First-principles data

Crystal & Symmetry & Theory & MLIP-predicted c-axis CTE at room temperature [ppm/K] & experiment \\
\hline
LiScSiO$_4$ & #62 & a learned potential, quasi-harmonic to first order, on a structure that the potential relaxed and DFT didn't & 11.6 & - \\
PtAu$_7$ & #225 & a learned potential, quasi-harmonic to first order, on a structure that the potential relaxed and DFT didn't & 12.0 & - \\
GaHf$_3$N$_2$ & #194 & a learned potential, quasi-harmonic to first order, on a structure that the potential relaxed and DFT didn't & 4.9 & - \\
LiEr$_4$Ge$_4$ & #62 & a learned potential, quasi-harmonic to first order, on a structure that the potential relaxed and DFT didn't & 9.3 & - \\
Mg$_2$SiO$_4$ & #62 & a learned potential, quasi-harmonic to first order, on a structure that the potential relaxed and DFT didn't & 6.3 & linear thermal expansion coefficient 6 10⁻⁶/K (along c, 298 K, powder XRD) \\
Ba$_2$ZnTeO$_6$ & #225 & a learned potential, quasi-harmonic to first order, on a structure that the potential relaxed and DFT didn't & 11.1 & - \\
LaAl$_2$Si$_2$ & #164 & a learned potential, quasi-harmonic to first order, on a structure that the potential relaxed and DFT didn't & 8.4 & - \\
TiNb2C2 & R-3m & a learned potential, quasi-harmonic to first order, on a structure that the potential relaxed and DFT didn't & 5.4 & - \\